Computed values

FeRh3 [P63/mmc], same cell size and shape as NbRh3 / GGA-PBEsol / net magnetic moment μ: 0.88 Bohr magnetons per atom
CCoLa2Li [P4/mmm] / r²SCAN / density of states N(E) averaged over approximately E_F ± 0.2 eV: 0.525 states/eV per atom / G_VRH: 38.99 GPa / Hill-averaged Young's modulus: 99.98 GPa / second-order elastic constant C11: 153.0 GPa / second-order elastic constant C12: 27.36 GPa / second-order elastic constant C13: 23.14 GPa
Co5MnTl6 [Cmmm] / HSE / computed band gap: 0.00 eV
ClEu2H3 [P-3m1], biaxial ε_∥ = +1.6%, (0001) plane / GGA-PBEsol / (0001) out-of-plane strain: -1.050 %
BrCaPSr [R3m] / PET-OMat-S (machine-learned potential) / bulk modulus B_0: 31 GPa
CdS4Sn3 [P-43m] / GW (G₀W₀@HSE06) / computed minimum direct band gap: 1.408 eV / median energy of optical excitations: 4.848 eV
LuMg3N3O3Y2 [C2/m], same cell size and shape as Mg3LuSc2N3O3 / r²SCAN / directional harmonic mean hole mass ⟨1/m_h*⟩⁻¹: 0.296 m_e / G_VRH: 161.1 GPa / Hill-averaged Young's modulus: 400.6 GPa / VRH Poisson's ratio: 0.243 / longitudinal sound speed in the polycrystalline material: 8.558 km s⁻¹
Zr4Ir4Si3Ge [Pm], -1.5% uniaxial strain along [100] / r²SCAN / longest Ge–X distance (X = first-shell neighbor): 2.831 Å / average transverse strain: 0.423 %
Al3Ga4N4P3 [Imm2], +1.5% uniaxial strain along [010] / rev-vdW-DF2 / computed band gap: 0.00 eV
CdSe [P63/mmc], NiAs-type input structure / DFT-LDA / atomic volume: 22.3 A^3/atom [expt.: CdSe (P63mc): volume 28.05 Å³/atom (diffraction)]
γ-AlTi [P4/mmm], +0.75% [110] uniaxial strain / MACE-MPA-0 (machine-learned potential) / strain energy: 0.307 meV per atom / axial stress under uniaxial loading (tensile positive): 0.810 GPa
C7H5BrO2 [P21] / HSE06+D3 / atomic volume: 11.3 A^3/atom
Mo5TaTi2 [P42/mmc] / r²SCAN / atomic volume: 15.9 A^3/atom
B6La [Pm-3m] / MS0 / density of states N(E) averaged over approximately E_F ± 0.2 eV: 0.128 states/eV per atom
AlCo2GaMn2Ti2 [P-4m2] / DFT-LDA / μ_orb of the most magnetic element: 0.045 μ_B / VRH Poisson's ratio: 0.286 / longitudinal sound speed in the polycrystalline material: 6.923 km s⁻¹ / polycrystalline shear wave velocity: 3.788 km s⁻¹ / Debye temperature Θ_D from the average sound velocity: 553.7 K
YScGa2N4 [I-4m2] / GGA-PBEsol / electron effective mass m*: 0.46 m_e
Fe4Ni2PdPt [Cmmm], P = 2.5 GPa / DFT-LDA (remark: doubtful) / MAE (positive for easy axis): -0.054 meV per atom / MCA energy density (+ easy axis, − easy plane): -0.749 MJ/m³
BiPSr2Zn [Cmc21], P = 4 GPa / HSE / computed band gap: 0.42 eV
Al3Cu12Ti [Fmm2], +1% uniaxial deformation along [100], cell otherwise fixed / EAM (force field) (remark: doubtful: it relaxed to a cell whose proportions differ from the given one's by over 8%) / strain energy: 0.700 meV per atom / axial stress under uniaxial loading (tensile positive): 1.664 GPa
C4MoZr3 [R-3m] / r²SCAN / ΔE_f: -0.80 eV per atom
Pb3Hg3S2Te4 [P3m1], on the lattice of Cd3Hg3S2Te4 / HSE / computed band gap: 0.00 eV
Zr2MnIr2ZnAl2 [Fmm2] / GGA-PBEsol / density of states N(E) averaged over approximately E_F ± 0.4 eV: 0.536 states/eV per atom
ilmenite-type ZnSiO3 [R-3], +2% biaxial strain in the (10-10) plane / r²SCAN / strain energy: 6.973 meV per atom / mean biaxial stress (tension positive): 6.022 GPa
BiErZr [P4/nmm] / PET-OMat-S (machine-learned potential) / atomic volume: 26.5 A^3/atom